formula  space group  case  measured  theory  remark  calculated E_gap [eV]
orthorhombic Ag2Nb(S2)(P2S6)  Pnma  -  -  HSE06 hybrid DFT  -  2.7
orthorhombic CuSe3Br  Pmna  -  CuSe3Br (phase not stated): optical gap 2.0 eV (single crystal, 298 K, approximate value, spectral reflectance)  rVV10  -  0.7
PbB4O7  Pmn21  -  -  PBE+D3  -  4.3
RbAuCl4  C2/c  -  optical gap 2.37 eV (layered ABX4 type, monoclinic, powder absorption spectroscopy)  HSE06, corrected for spin-orbit coupling  -  3.4
orthorhombic NaOsO3  Pnma  -  band gap 0.1 eV (extrapolated to 0 K, by optical conductivity)  r²SCANh  -  1.5
tetragonal BaTiO3  P4mm  -  band gap 3.26 eV (tetragonal, 298 K)  DFT-LDA  -  1.9
CdI2-type GeI2  P-3m1  -  band gap 2.59 eV (optical measurement)  vdW-DF3-opt2  -  1.9
tetragonal TlInSe2  I4/mcm  cell and ions relaxed in r2SCAN+rVV10  band gap 1.1 eV  an optimally tuned hybrid with spin-orbit coupling  -  1.1
TbFeO3  Pnma  -  -  B3LYP  4f levels left out  3.5
M'-YTaO4  -  -  optical gap 5.1 eV (at an unstated temperature, from absorption and luminescence, on a powder)  BEEF-vdW  -  4.1
BiTeCl  P63mc  -  band gap 0.77 eV (an absorption edge that doping may raise slightly, at 5 K, by infrared transmission, on thin flakes)  r²SCAN+rVV10  -  1.5
tetragonal ErPO4  -  -  -  optB88-vdW  4f levels left out  6.0
seligmannite PbCuAsS3  -  -  band gap 1.33 eV (295 K)  r²SCANh  -  1.7
Ge  -  -  -  optB88-vdW  -  0.0
monoclinic CsInTe2  C2/c  cell and ions relaxed in r2SCAN+rVV10  CsInTe2 (I4/mcm): band gap 2.16 eV  DD-r²SCANH with spin-orbit coupling  -  2.6
rhombohedral Sc3CrO6  R-3  -  -  PBE+D3  -  2.1
K3SmGa3B12S12I  P6322  on the r2SCAN structure  optical gap 2.35 eV (diffuse reflectance)  r²SCAN0  4f levels left out  4.3
layered LiCoO2  R-3m  -  -  B3LYP  -  4.3
cubic Ru2VSi  Fm-3m  -  -  PBE0  -  0.7
chalcopyrite AgFeSe2  -  using the r²SCAN-relaxed structure  band gap 0.23 eV (chalcopyrite)  r²SCANh  -  1.5
hexagonal perovskite Ba5Ta4O15  -  using the r²SCAN-relaxed structure  band gap 3.98 eV (powder, UV-vis diffuse reflectance)  HSE06 hybrid DFT  -  4.5
nichromite (NiCr2O4)  -  -  optical gap 1.8 eV (spinel, ceramic, 298 K, UV-Vis absorption)  BEEF-vdW  -  0.0
monoclinic LuCd4O(BO3)3  Cm  using the r²SCAN-relaxed structure  -  G0W0@PBE  -  3.9
Sr2YNbO6  P21/c  -  band gap 3.9 eV (powder, diffuse reflectance)  PBE0  -  5.7